Calculated properties

Formula	Symmetry	Case	Method	Remark	Result	expt.
Sr2Sc2O5	P4/mmm, tetragonal	-	DFT (PBEsol)	-	ΔE_f -3.22 eV atom⁻¹	-
VCl3	-	two-dimensional crystal	r²SCAN+rVV10	-	ionisation energy 6.65 eV	-
TlFeSe2	C2/m, monoclinic	uniaxial [010] strain of -2%	HSE03	not the ground state; doubtful	volume 25.6 Å^3/atom	unstrained TlFeSe2 (C2/m): volume 25.75 Å³/atom (diffraction)
PtAu4Mg4	I4/mmm, tetragonal	-	PET-MAD-S 1.6 (machine-learned potential)	without LO-TO splitting	maximum zone-center phonon frequency (no LO-TO splitting) 331 cm⁻¹	-
Ag3InP2O8	C2/m	+1.5% biaxial strain in the (001) plane	DFT-LDA	-	directionally averaged hole effective mass (harmonic mean) 2.333 m0	-
HfNi6Ge6	P6/mmm, hexagonal	-	DFT (r2SCAN)	-	length of lattice vector a 5.068 angstrom; unit cell dimension c 7.721 angstrom; density 9.342 g/cm3; average distance from each atom to its closest neighbor 2.444 angstrom; shortest Ni–X distance (X in the first shell) 2.419 angstrom; d_max from Ni to its first coordination shell 2.628 angstrom	-
Mg2Pd2Ga3	C2/m, monoclinic	-	DFT (r2SCAN)	-	ΔE_f -0.55 eV atom⁻¹	-
Cu2SnTe3	Imm2, orthorhombic	1 GPa	DFT (PBEsol)	-	D(E) averaged from about 0.2 eV below to about 0.2 eV above E_F 0.142 states/eV per atom	-
Sr3Ca3Zn2	Pmmm	-	WC	-	D(E) averaged from about 0.4 eV below to about 0.4 eV above E_F 0.877 states/eV per atom	-
LiFeSe2	P63mc, hexagonal	-	SevenNet-0 (machine-learned potential)	-	Debye temperature from elastic constants 243.3 K	-
Ag3TlGa2S6	I-4	-	PET-OMAD-S (machine-learned potential)	-	compression modulus 63 GPa	-
CoCu	P-6m2, hexagonal	2 GPa	WC	-	D(E) averaged from about 0.2 eV below to about 0.2 eV above E_F 1.034 states/eV per atom; average band velocity magnitude at E_F 3.061 10⁵ m/s; spin polarisation near the Fermi level -65.83 %; largest single-site spin moment (m_max) 1.558 μ_B	-
GaB3N4	Imm2, orthorhombic	8 GPa	GFN1-xTB (tight binding)	-	calculated energy gap 0.20 eV	-
TiW2NiSi4	Pm, monoclinic	-	DFT (r2SCAN)	-	shortest Ti–X distance (X in the first shell) 2.548 angstrom; d_max from Ti to its first coordination shell 2.704 angstrom	-
LiAu4	Immm, orthorhombic	-	r²SCAN+rVV10	-	ΔE_f -0.23 eV atom⁻¹	-
face-centered cubic Rh	-	-	DFT (PBEsol)	-	D(E) averaged from about 0.2 eV below to about 0.2 eV above E_F 1.285 states/eV per atom; average band velocity magnitude at E_F 6.220 10⁵ m/s; G_Hill 174.1 GPa; VRH-averaged elastic modulus E 436.8 GPa; single-crystal elastic constant C11 469.9 GPa; single-crystal elastic constant C12 209.6 GPa	shear modulus 147.1 GPa (fcc), Young's modulus 380 GPa (fcc), C11 412.6 GPa (single crystal, 300 K), C12 194 GPa (fcc, 300 K)